First-principles data

With DFT (r2SCAN), we obtain for sodium lanthanum oxide [R3m, no. 160] a formation energy of -2.8 eV per atom.

Calculations on CaLaTi₄Ir₆ [I4/mmm, no. 139] with DFT (r2SCAN) yield a density of 12.51 g/cm3, an avg. NN distance rNN of 2.684 Å, a lattice parameter a of 4.336 Å, a unit-cell parameter c of 21.52 Å, an average distance between Ca and its 12 nearest neighbours of 3.135 Å and an average distance between La and its 12 nearest neighbours of 3.135 Å.

With hybrid DFT (HSE06), we obtain for ordered Mg₀.₅Zn₀.₅S₀.₂₅Se₀.₇₅ [P3m1, no. 156] (uniaxially strained by +2% along [11-20]) a calculated minimum direct band gap of 2.613 eV.

With hybrid DFT (HSE06), we obtain for SnGe2 [P-3m1] (-1% biaxial strain in the (0001) plane) an average DOS within approximately ±0.2 eV of the Fermi level of 0.021 states/eV per atom, an E(ε) − E(0) of 2.340 meV per atom and an average in-plane stress (tensile positive) of -1.436 GPa.

Calculations on Au₂Cu [P4/nmm, no. 129] with DFT (PBEsol) (remark: without LO-TO splitting) yield a top zone-centre optical mode of 219 cm-1.

With MACE-MPA-0 (machine-learned potential), we obtain for Na₂CuAsS₄ [I-42m, no. 121] (remark: without LO-TO splitting) a top zone-centre optical mode of 327 cm-1.

With DFT (r2SCAN), we obtain for AuCuF₆ [R-3, no. 148] a volume of 14 Å^3/atom.

Calculations on CaMg₂Bi₂ [P-3m1, no. 164] (at p = 0.5 GPa) with PET-OMAD-S+D3(BJ) (machine-learned potential) yield a direction-averaged lattice contribution to the thermal conductivity at room temperature of 5.059 W/mK, a lattice thermal conductivity perpendicular to the c axis at room temperature of 4.866 W/mK, a lattice contribution to the c-axis thermal conductivity at room temperature of 5.445 W/mK and a Tr(κL)/3 at room temperature with zero isotopic mass variance of 5.077 W/mK. As measured, CaMg2Bi2 (P-3m1) at ambient pressure has a thermal conductivity of 2.91 W/(m K) (polycrystal, 295 K, less the electrons' part, measured total less Wiedemann-Franz electronic part). As measured, CaMg2Bi2 (P-3m1) at ambient pressure has a thermal conductivity of 2.9 W/(m K) (polycrystal, 302 K, less the electrons' part).

With DFT (r2SCAN), we obtain for ZnInGaSe₄ [I-4, no. 82] a density of 5.217 g/cm3, an avg. NN distance rNN of 2.457 Å, a lattice parameter a of 5.643 Å, a unit-cell parameter c of 11.31 Å, an average distance between In and its 4 nearest neighbours of 2.608 Å and an average distance between Ga and its 4 nearest neighbours of 2.425 Å.

Calculations on Ti₆GeSi₂ [P-62m, no. 189] with DFT (r2SCAN) yield a formation energy of -0.7 eV per atom.

Calculations on zinc telluride [R3m, no. 160] with DFT (r2SCAN) (remark: without LO-TO splitting) yield a top zone-centre optical mode of 188 cm-1. In experiments on ZnTe (zinc blende, F-43m), the highest zone-centre phonon is 177 cm⁻¹ (single crystal, 300 K, off-resonance Raman).

Calculations on Mg₄ZrAg [P4/mmm, no. 123] with DFT (PBEsol) yield an average DOS within approximately ±0.2 eV of the Fermi level of 0.527 states/eV per atom, an arithmetic mean of the Voigt and Reuss shear moduli of 34.35 GPa, a polycrystalline Young's modulus (Hill) of 85.61 GPa, a stiffness matrix element C11 of 89.78 GPa, a stiffness matrix element C12 of 45.17 GPa and a stiffness matrix element C13 of 44.43 GPa.

With HSE12s+SOC, we obtain for ordered Ga₀.₂₅Al₁.₇₅NP [R3m, no. 160] a calculated minimum direct band gap of 0.281 eV.

With MACE-MPA-0 (machine-learned potential), we obtain for Cs₃Nb₂BiO₉ [P-3m1, no. 164] an arithmetic mean of the Voigt and Reuss shear moduli of 59.87 GPa, a polycrystalline Young's modulus (Hill) of 134.2 GPa, a stiffness matrix element C11 of 140.1 GPa, a stiffness matrix element C12 of 19.63 GPa, a stiffness matrix element C13 of 15.87 GPa and a stiffness matrix element C33 of 147.3 GPa.

Calculations on KIrTe₂ [P-3m1, no. 164] with SevenNet-l3i5 (machine-learned potential) yield an arithmetic mean of the Voigt and Reuss shear moduli of 17.93 GPa, a polycrystalline Young's modulus (Hill) of 47.23 GPa, a stiffness matrix element C11 of 75.70 GPa, a stiffness matrix element C12 of 31.87 GPa, a stiffness matrix element C13 of 27.06 GPa and a stiffness matrix element C33 of 65.60 GPa.

With PET-OMat-S+D3(BJ) (machine-learned potential), we obtain for ordered MgSn₀.₅Si₀.₅N₂ [I-42m, no. 121] a volume of 12 Å^3/atom.

Calculations on B₅N₃As₂ [Imm2, no. 44] with hybrid DFT (HSE06) (remark: doubtful: it includes the strain energy of another functional's geometry) yield a formation energy of -0.2 eV per atom.

With DFT (r2SCAN), we obtain for CuAgGeSeTe₂ [P2₁, no. 4] an average distance between Ag and its 4 nearest neighbours of 2.760 Å and an average distance between Cu and its 4 nearest neighbours of 2.521 Å.

Calculations on silver thioaluminate [P-4m2, no. 115] (at p = 0.5 GPa) with r²SCANh yield a calculated bandgap of 2.8 eV. Measurements on AgAlS2 (chalcopyrite, I-42d) at ambient pressure find a band gap of 3.13 eV.

Calculations on CoNi₂ [I4/mmm, no. 139] ((001)-plane biaxial strain: +1%) with DFT (r2SCAN) yield a calculated bandgap of 0.0 eV.

With PET-OMat-S (machine-learned potential), we obtain for BaNiO₂ [Cmcm, no. 63] (+3.6% shear deformation between [001] and [010]) an E(ε) − E(0) of 1.859 meV per atom and a shearing stress of 0.996 GPa.

Calculations on wurtzite BeTe [P63mc] (-1.2% biaxial strain in the (0001) plane) with DFT (PBEsol) yield a calculated bandgap of 1.9 eV. In the lab, unstrained BeTe (F-43m) shows a band gap of 2.8 eV.

With WC, we obtain for cadmium tin diphosphide chalcopyrite a calculated minimum direct band gap of 0.273 eV. Measurements on it find a band gap of 1.15 eV (chalcopyrite).

With DFT (PBEsol), we obtain for ordered W₀.₈Mo₀.₂C [P-6m2, no. 187] a formation energy of -0.2 eV per atom.

Calculations on SnGe3O8 [R-3] with HSE06+BSE yield a n at 589 nm including e–h interaction of 2.211.

With vdW-DF2, we obtain for Mg₅CdTe₃Se₃ [Pmm2, no. 25] a formation energy of -0.9 eV per atom.

With DFT (r2SCAN), we obtain for SiS2 [Pnnm] (remark: without LO-TO splitting) a top zone-centre optical mode of 534 cm-1. Measurements on SiS2 (bulk chain structure of edge-sharing tetrahedra, Ibam) find a highest zone-centre phonon of 630 cm⁻¹ (Raman).

Calculations on Rb₂CdF₂Cl₂ [I4/mmm, no. 139] with DD-RSH-CAM+SOC yield a calculated bandgap of 8.0 eV.

Calculations on CsZn2GaSe4 [I222] with r²SCAN+D3(BJ)-ATM yield a formation energy of -0.8 eV per atom.

Calculations on Zn5SSe4 [I-4] with Stillinger-Weber (force field) yield a B0 of 72 GPa.

Calculations on Sr₂TeCl₂ [P-3m1, no. 164] with AFQMC yield a crystal binding energy relative to isolated atoms of 4.192 eV per atom.

With DFT (r2SCAN), we obtain for LiCrSe₂ [R3m, no. 160] a hole conductivity effective mass (directional harmonic mean) of 0.764 m₀ and a highest spin magnetic moment among all atomic sites of 3.050 μ_B.